Simulation summary

When rock salt GeSe (at 2 GPa) is calculated with vdW-DF, the calculated minimum direct energy gap is 0.364 eV. In the lab, GeSe (orthorhombic layered, Pnma) at ambient pressure shows a smallest direct gap of 1.21 eV (300 K, photoreflectance).
We ran PBEsol on Ag2SiTe3 (Imm2) and found that its enthalpy of formation is 0.0 eV per atom.